Simulation summary

At the GW (G₀W₀@PBEsol) level, Au1 H1 O1 (space group Aem2) shows a calculated minimum direct energy gap of 1.110 eV.

As measured, B1 N1 (hexagonal (layered), P63/mmc) has a smallest direct gap of 6.42 eV (film, 300 K, photocurrent excitation spectroscopy). According to GW (G₀W₀@PBE), B1 N1 (space group F-43m) (+1% biaxial strain in the (001) plane) has a calculated minimum direct energy gap of 10.72 eV.

At the GLLB-SC level, Ba1 Ca1 O6 Ti2 (space group P4/mmm) shows a calculated minimum direct energy gap of 4.196 eV.

As measured, Mg1 O6 Sb2 (P42/mnm) has an optical gap of 4.3 eV (powder, optical). According to HSE06, Mg1 O6 Sb2 (space group P4_2/mnm) has a calculated minimum direct energy gap of 3.144 eV.

At the SCAN level, Al1 As2 Ga1 (space group P3m1) shows a calculated minimum direct energy gap of 1.074 eV.

At the PBEsol level, Al1 Ga2 In1 Sb4 (space group Pmm2) (at 6 GPa) shows a calculated minimum direct energy gap of 0.660 eV.

According to HSE06@PBE, Al1 O4 Ta1 (space group C2/m) (-2% biaxial strain in the (001) plane) has a calculated minimum direct energy gap of 6.373 eV.

At the PBE level, Cd1 Mg1 O6 Zn4 (space group Cm) shows a calculated minimum direct energy gap of 0.697 eV.

At the PBE0@PBE level, a sheet of Bi2S3 shows a calculated minimum direct energy gap of 2.670 eV.

At the HSE06 level, Ba2ZrTiO6 (space group Pmm2) (at 9 GPa) shows a calculated minimum direct energy gap of 4.205 eV.

In experiments on Sr3NBi (Pm-3m), the band gap is 0.89 eV (powder, diffuse reflectance). According to HSE06, Sr3NBi (space group Pm-3m) has a calculated minimum direct energy gap of 0.895 eV.

In the lab, Mg1 O2 Zn1 (alloy, P63mc) shows a band gap of 4.5 eV (film). At the PBE0@PBE level, Mg1 O2 Zn1 (space group R-3m) shows a calculated minimum direct energy gap of 5.880 eV.

According to HSE06@PBE, Ag6BiSbSe6 (space group R3) (+1.5% shear strain between [11-20] and [1-100]) has a calculated minimum direct energy gap of 1.937 eV.

According to LDA, Pb7 S4 Se3 (space group R-3m) (R-3m order with 29% unlike pairs) has a calculated minimum direct energy gap of 0.222 eV.

According to r2SCAN+rVV10, a two-dimensional crystal of Br6 Mg2 Sn1 (+1.6% biaxial strain in its plane) has a calculated minimum direct energy gap of 3.480 eV.

At the GFN1-xTB (tight binding) level, Al1 B6 N7 (space group Fmm2) (at 4 GPa) shows a calculated minimum direct energy gap of 3.381 eV.